## Cd5SeS2Te2 [Cm]
Stillinger-Weber (force field) results
polycrystalline shear modulus in the Voigt-Reuss-Hill approximation: 27.94 GPa
VRH Young's modulus: 70.80 GPa
largest normal-mode wavenumber at the simulation cell's Brillouin-zone center: 357.0 cm^-1
Cd5S3Te2–Cd5Se3Te2 mixing energy (Imm2 endmembers as reference): 1.777 meV atom⁻¹
polycrystalline Poisson's ratio ν (Hill average): 0.267
longitudinal sound velocity v_l (polycrystalline): 3.984 km/s

## monoclinic RuMoGe4 [P2_1/m, #11], (010) surface, 5.2 Å film
vdW-DF-C09 results
remark: doubtful: it includes the strain energy of another functional's geometry
specific surface energy: 1.67 J m-2

## FeAl6 [Cmcm]
DFT (LDA) results
N(E) within ~0.4 eV of E_F: 0.338 states/eV per atom

## orthorhombic ordered Cd0.2Hg0.8S0.4Se0.6 [Imm2, #44]
hybrid DFT (HSE06) results
calculated energy band gap: 0.33 eV

## tetragonal PtSe [P4_2/m, #84], point defect V_Pt^0 (site 1 of 3), 32-atom cell
hybrid DFT (HSE06) results
calculated largest E_g near the Fermi energy: 0.356 eV
calculated E_LUMO − E_HOMO: 0.000 eV

## Ge4SiC [I-4m2], Ga substituting for Ge (next to 2 C and 2 Ge), 1 in 20
GFN1-xTB (tight binding) results
N(E) within ~0.4 eV of E_F: 0.208 states/eV per atom

## Ga2CoMg, (010)-cut slab, about 7 Å thick (on the ordered crystal's own axes), with Sn for the outermost Ga
DFT (r2SCAN) results
work function Φ: 4.70 eV

## OsTlO3 [R-3], (11-20) surface, 8.2 Å film
DFT-PBEsol results
specific surface energy: 0.59 J m-2

## orthorhombic ordered Rb0.5K0.5MnCl3 [Cmmm, #65]
DFT-PBEsol results
polycrystalline transverse sound velocity: 2.338 km/s
elastic-constant Debye temperature T_D: 268.1 K

## tetragonal CaC4O4 (calcium squarate) [I4_1/amd, #141], point defect V_C^0 (3-fold site), 36-atom cell, from the pure elements
hybrid DFT (HSE06) results
formation energy: 1.46 eV

## Cu2GeO3 [Cc], (010) surface, 5.3 Å film
HISS results
calculated energy band gap: 3.02 eV

## monoclinic Cr2GaKO8 [C2/m, #12], point defect V_Cr^0, 36-atom cell, from the pure elements
DFT (r2SCAN) results
remark: doubtful
formation energy: 10.68 eV

## hexagonal Nb5Si3 (pentaniobium trisilicide) [P6_3/mcm, #193], point defect Pt_Si, 16.7% Pt
SOGGA results
N(E) within ~0.4 eV of E_F: 0.681 states/eV per atom

## trigonal ZrRuP (zirconium ruthenium phosphide) [P31m, #157], point defect V_P^0 (next to 6 Ru and 3 Zr), 27-atom cell
DFT-PBEsol results
N(E) within ~0.4 eV of E_F: 0.478 states/eV per atom

## tetragonal Zn5Pd4Hf [P4/mmm, #123]
DFT-PBEsol results
volume per atom: 14.4 Å^3/atom

## Ra2LuMoO6 [Fm-3m], (110) surface, 5.9 Å film
hybrid DFT (HSE06) results
N(E) within ~0.2 eV of E_F: 0.476 states/eV per atom

## Ge4STe3 [Cm], neutral Te vacancy (site 1 of 4), 32-atom cell
HISS+SOC results
calculated largest E_g near the Fermi energy: 0.663 eV
calculated E_LUMO − E_HOMO: 0.663 eV

## hexagonal PbBiHgHf6 [P-6, #174]
hybrid DFT (HSE06) results
remark: doubtful
Hf6HgBi2–Hf6HgPb2 mixing energy (P-62m endmembers as reference): -0.963 meV atom⁻¹

## tetragonal SnPd14Ti [P4/mmm, #123], point defect V_Pd^0 (site 4 of 5), 32-atom cell
DFT (r2SCAN) results
N(E) within ~0.4 eV of E_F: 0.902 states/eV per atom

## tetragonal Zr2Si (dizirconium silicide) [I4/mmm, #139], (100) surface, 7.7 Å film
r²SCAN+rVV10 results
N(E) within ~0.2 eV of E_F: 1.123 states/eV per atom

## LaVN2 [P3121], (10-10) surface, 16.0 Å film
HSE12s results
remark: doubtful: it includes the strain energy of another functional's geometry
specific surface energy: 0.45 J m-2

## Ni2AgCuAl6 [P3m1]
MACE-MPA-0 (machine-learned potential) results
softest optical mode frequency at q = 0 (negative if unstable): 82.24 cm^-1

## tetragonal AgLaMgCa [P4mm, #99], (110) surface, 10.6 Å film
hybrid DFT (HSE06) results
N(E) within ~0.2 eV of E_F: 0.710 states/eV per atom

## orthorhombic UO3 (uranium(VI) oxide) [P2_12_12_1, #19], point defect Ta_U, 1 in 8
hybrid DFT (HSE06) results
remark: doubtful
calculated largest E_g near the Fermi energy: 2.183 eV
lab value: undoped UO3 (Pm-3m): band gap 2.17 eV (experimental value quoted from Idriss)